{"compound": "AgNpO4", "space_group": "R-3m", "method": "DFT (r2SCAN)", "density [g/cm³]": 8.77, "energy above competing phases [meV/atom]": 62, "cohesive energy [eV/atom]": 5.08}
{"compound": "B2 PdZn", "space_group": "Pm-3m", "method": "DFT (r2SCAN)", "formation energy [eV/atom]": -0.58}
{"compound": "Li2PbGeTe4", "space_group": "I-42m", "method": "r2SCAN+rVV10", "volume [Å³/atom]": 29.3}
{"compound": "calcio-olivine (C2S)", "method": "DFT (r2SCAN)", "volume [Å³/atom]": 13.7, "experiment": "volume = 13.72 Å³/atom (diffraction)"}
{"compound": "Sc3HfC3", "space_group": "I4132", "method": "r2SCAN+rVV10", "formation energy [eV/atom]": -0.75}
{"compound": "HfTa2O7", "space_group": "C2/c", "method": "DFT (r2SCAN)", "density [g/cm³]": 8.88, "energy above competing phases [meV/atom]": 11, "cohesive energy [eV/atom]": 7.51}
{"compound": "Sr6ScAl(BO3)6", "space_group": "R-3", "system": "copper interstitial", "method": "the study of a defect (r2SCAN, against HSE06's band edges)", "defect's formation energy in mid-gap, under the growth that favours it [eV]": 3.53, "mid-gap cost of interstitial Cu from its element [eV]": 3.53}
{"compound": "LiSrCaMg2AlN4", "space_group": "P2/m", "method": "DFT (r2SCAN)", "density [g/cm³]": 3.43, "energy above competing phases [meV/atom]": 22, "cohesive energy [eV/atom]": 4.20}
{"compound": "LiMg2Zn3", "space_group": "P63/mmc", "method": "DFT (r2SCAN)", "volume [Å³/atom]": 16.2}
{"compound": "TlBa4InTa2O12", "space_group": "R-3", "system": "(11-20) surface", "method": "DFT (r2SCAN)", "surface energy [J/m2]": 1.18}
{"compound": "PbSn3O8", "space_group": "Cmmm", "method": "hybrid DFT (HSE06)", "theoretical least direct gap [eV]": 1.89, "theoretical band gap with spin-orbit coupling [eV]": 1.91}
{"compound": "CsLa2Ti6Bi10", "space_group": "Fmmm", "method": "r2SCAN+rVV10", "remark": "the magnetic order is undecided", "magnetic moment [μB/atom]": 0.03}
{"compound": "TlLa11Mo12N36", "space_group": "C2", "method": "HSEsol", "magnetic moment [μB/atom]": 0.00}
{"compound": "Y6O6(CN2)2Se", "space_group": "P-3m1", "method": "DFT (r2SCAN)", "bulk modulus [GPa]": 125}
{"compound": "zirconium digermanide (ZrGe2)", "space_group": "P6222", "system": "(0001) face", "method": "DFT (r2SCAN)", "surface energy [J/m2]": 1.54}
{"compound": "Ga2GeTe", "space_group": "I-42d", "system": "(211) face", "method": "r2SCAN+rVV10", "surface energy [J/m2]": 0.76}